Computed values

Task: estimate the GGA-PBEsol result for Zr3NbO8 (R-3m).
Answer: density 6.423 g/cm³, mean distance to the nearest neighbour 2.167 Å, lattice constant a 3.565 Å, lattice constant c 34.86 Å and mean distance from the Nb site to its 8 nearest neighbours 2.151 Å

Task: estimate the r²SCAN result for Cu3Ti4O12 (Im-3).
Answer: density 4.853 g/cm³, mean distance to the nearest neighbour 1.891 Å, lattice constant a 7.324 Å and mean distance from the Ti site to its 6 nearest neighbours 1.967 Å

Task: estimate the GGA-PBEsol result for ruthenium disulfide (RuS2) (P4_2/mnm).
Answer: density 5.416 g/cm³, mean distance to the nearest neighbour 2.301 Å, lattice constant a 5.280 Å, lattice constant c 3.633 Å and mean distance from the S site to its 3 nearest neighbours 2.309 Å
Experimentally, RuS2 (laurite, Pa-3) has a density of 6.26 g/cm³ (298 K, X-ray cell volume).

Q: What does GGA-PBEsol give for Mg4S2SeTe (P3m1)?
A: The density is 2.952 g/cm³, the mean distance to the nearest neighbour is 2.508 Å, the lattice constant a is 4.178 Å, the lattice constant c is 13.69 Å and the mean distance from the Mg site to its 4 nearest neighbours is 2.567 Å.

Task: estimate the GGA-PBEsol result for BaPd5 (P6/mmm).
Answer: density 9.905 g/cm³, mean distance to the nearest neighbour 2.760 Å, lattice constant a 5.470 Å, lattice constant c 4.331 Å and mean distance from the Ba site to its 18 nearest neighbours 3.378 Å
Measurements on BaPd5 (P6/mmm) find a density of 9.66 g/cm³ (CaCu5 type, X-ray density, X-ray powder diffraction) and a = 5.49, c = 4.34 Å (quoted from Pearson's handbooks).

Task: estimate the GGA-PBEsol result for W3AlC2 (P63/mmc).
Answer: density 13.54 g/cm³, mean distance to the nearest neighbour 2.228 Å, lattice constant a 3.033 Å, lattice constant c 18.55 Å and mean distance from the W site to its first shell of neighbours 2.136 Å

Task: estimate the r²SCAN result for Al7PAs6 (R3).
Answer: density 3.525 g/cm³, mean distance to the nearest neighbour 2.429 Å, lattice constant a 10.57 Å, lattice constant c 9.784 Å and mean distance from the Al site to its 4 nearest neighbours 2.446 Å

Q: What does GGA-PBE give for LiAu2As2 (I4/mmm)?
A: The density is 8.569 g/cm³, the mean distance to the nearest neighbour is 2.721 Å, the lattice constant a is 4.441 Å, the lattice constant c is 10.82 Å and the mean distance from the As site to its first shell of neighbours is 2.447 Å.

Q: What does GGA-PBEsol give for Pb3SeTe2 (P3m1)?
A: The density is 6.494 g/cm³, the mean distance to the nearest neighbour is 2.955 Å, the lattice constant a is 4.317 Å, the lattice constant c is 15.14 Å and the mean distance from the Pb site to its 4 nearest neighbours is 3.082 Å.

Task: estimate the rev-vdW-DF2 result for chromium disulfide (CrS2) (Fd-3m) (initial space group Fd-3m).
Answer: density 3.726 g/cm³, mean distance to the nearest neighbour 2.339 Å, lattice constant a 9.390 Å and shortest distance from Cr to another atom 2.339 Å

Q: What does GGA-PBEsol give for YScTi2O6 (P2_1/c)?
A: The density is 4.698 g/cm³, the mean distance to the nearest neighbour is 2.013 Å, the lattice constant a is 5.283 Å, the lattice constant b is 5.549 Å, the lattice constant c is 9.415 Å and the β of the conventional cell is 123.5 °.

Q: What does PBE+D3(BJ) give for NbPtSe2Te2 (Pm)?
A: The density is 8.537 g/cm³, the mean distance to the nearest neighbour is 2.631 Å, the lattice constant a is 5.981 Å, the lattice constant b is 3.681 Å, the lattice constant c is 6.194 Å and the β of the conventional cell is 90.62 °.